Calculated properties

Calculations on hexagonal Zr2NiAs2 (P63/mmc) with DFT (PBEsol) yield a bulk modulus B_0 of 151 GPa.
In experiments on ZrS (P4/nmm), the volume is 19.88 Å³/atom (diffraction). Calculations on tetragonal zirconium monosulfide (P4/nmm) with r2SCAN meta-GGA yield a mean atomic volume of 18.0 Å³ per atom.
Experimentally, unstrained FeNbO4 (P2/c) has a volume of 10.82 Å³/atom (diffraction). Calculations on monoclinic iron(III) niobate (P2/c) (+2% biaxial strain in the (001) plane) with DFT (PBEsol) yield a mean atomic volume of 11.0 Å³ per atom.
Calculations on monoclinic ordered KAl0.5Ga0.5S2 (C2) with TASK (remark: doubtful) yield an electron band mass of 4.44 m₀.
Calculations on hexagonal Nb2AlN (P63/mmc) (-1.2% biaxial strain in the (10-10) plane) with HSE06 hybrid DFT yield a mean atomic volume of 13.6 Å³ per atom.
With DFT (PBEsol), we obtain for trigonal InAl5As4P2 (P3m1) (at 2 GPa) a median optical transition energy of 4.330 eV.
Calculations on VN4 (P-1) with r2SCAN+D3(BJ) (remark: not the ground state) yield an average DOS within approximately ±0.2 eV of the Fermi level of 0.217 states/eV per atom, a DOS spin polarization near E_F of 3.13 % and a maximum local spin moment of 1.825 μ_B.
Calculations on orthorhombic indium(I) selenide (Pnnm) with HLE17 yield a calculated energy band gap of 0.00 eV.
With r2SCAN+rVV10, we obtain for InCuO (Cmme) a calculated energy band gap of 0.00 eV.
With SCAN+rVV10, we obtain for cubic LiTaIrAl (F-43m) an electron band mass of 0.31 m₀.
Calculations on monoclinic ordered SnS0.75Te0.25 (C2/m) with DFT (PBEsol) yield a heat of formation of -0.39 eV atom⁻¹.
With Stillinger-Weber (force field), we obtain for trigonal ordered Hg0.375Zn0.625S0.875Se0.125 (P3m1) an isotropic shear modulus μ (Hill approximation) of 28.17 GPa, a VRH-averaged elastic modulus E of 75.98 GPa, a C11 of 126.2 GPa, a C12 of 64.39 GPa, a C13 of 61.10 GPa and a C33 of 127.6 GPa.
With HSE06 hybrid DFT, we obtain for orthorhombic TiPt3Cu2 (Cmmm) a bulk modulus B_0 of 212 GPa.
Measurements on C3H6N2S (P21/c) find a volume of 9.55 Å³/atom (120 K, diffraction). With DFT-LDA, we obtain for monoclinic C3H6N2S (P21/c) a mean atomic volume of 8.5 Å³ per atom.
With DFT (PBEsol), we obtain for orthorhombic Mg2Pb3S4Se (Imm2) a calculated E_g (direct) of 0.648 eV.
With TPSS, we obtain for orthorhombic Mg3TeSe2 (Immm) a calculated energy band gap of 1.06 eV.